* PtTe2 (P-3m1), +2% uniaxial strain along [0001]: r2SCAN+D3(BJ) average volume per atom 25.1 Å3/atom; vs expt.: unstrained PtTe2 (P-3m1): volume 24.43 Å³/atom (diffraction)
* BiSSbTe$_2$ (Pm): MACE-MPA-0 (machine-learned potential) average volume per atom 33.3 Å3/atom
* ordered BaZr$_{0.5}$Ti$_{0.5}$O$_3$ (Pmm2): PBE average volume per atom 14.4 Å3/atom
* BeLa$_2$Sb$_2$Te (P$\bar{6}$m2), at 6 GPa: PET-OMAD-S (machine-learned potential) average volume per atom 32.0 Å3/atom
* AlBN$_3$Sc (P3m1): PET-OMAD-S (machine-learned potential) average volume per atom 10.1 Å3/atom
* BGaIn$_6$N$_8$ (P$\bar{4}$2m): MACE-MPA-0 (machine-learned potential) average volume per atom 13.7 Å3/atom
* titanium orthosilicate (TiSiO$_4$) (F222): PBEsol average volume per atom 16.7 Å3/atom
* ordered Mg$_{0.125}$Cd$_{0.5}$Zn$_{0.375}$O (Pm), +2.4% uniaxial strain along [001]: r2SCAN average volume per atom 14.1 Å3/atom
* Ir4CdAlB4 (C2/m): PET-MAD-S 1.6 (machine-learned potential) average volume per atom 11.9 Å3/atom
* B2 CuPd (Pm-3m): PW91 average volume per atom 13.8 Å3/atom; vs expt.: volume 13.34 Å³/atom (diffraction)
* AsB$_4$InSb$_4$ (R3m): MACE-MPA-0 (machine-learned potential) average volume per atom 20.6 Å3/atom
* Fe$_4$SrZr (F$\bar{4}$3m): PBE average volume per atom 16.3 Å3/atom
* C$_3$GeSi$_3$Sn (Pm): CHGNet 0.3.0 (machine-learned potential) average volume per atom 14.1 Å3/atom
* AsCaClSr (Pmmm): r2SCAN average volume per atom 28.5 Å3/atom
* Co$_2$Na$_2$O$_6$Se (C2/m): PBE+U average volume per atom 11.7 Å3/atom
* GeSiO4 (P63): rigid-ion Morse (force field) (remark: doubtful) average volume per atom 18.9 Å3/atom
* safflorite (cobalt diarsenide) (Pnnm): PET-OMat-S (machine-learned potential) average volume per atom 15.6 Å3/atom; vs expt.: CoAs2 (P21/c): volume 15.42 Å³/atom (diffraction)
* Al2S2Se (P-3m1): rev-vdW-DF2 average volume per atom 22.4 Å3/atom
* GeSiAs2Cl2 (C2), +2.25% biaxial strain in the (001) plane: LDA average volume per atom 27.2 Å3/atom
* MoO$_9$W$_2$ (P$\bar{3}$m1): PET-OMat-S (machine-learned potential) average volume per atom 14.2 Å3/atom
* ordered Hf$_{0.5}$Zr$_{0.25}$Ti$_{0.25}$O$_2$ (Pm), +1.5% biaxial strain in the (001) plane: MACE-MPA-0 (machine-learned potential) average volume per atom 11.7 Å3/atom
* Ag$_2$Al$_3$ (P$\bar{3}$m1): PBE average volume per atom 18.2 Å3/atom
* ordered Cd$_{0.5}$Mg$_{0.5}$Te (P3m1): PET-MAD-S 1.6 (machine-learned potential) average volume per atom 34.5 Å3/atom
* CdH$_2$O$_2$ (P$\bar{3}$m1), -1% uniaxial strain along [0001]: r2SCAN+D3(BJ)-ATM average volume per atom 9.7 Å3/atom; vs expt.: unstrained CdH2O2 (Cm): volume 9.85 Å³/atom (diffraction)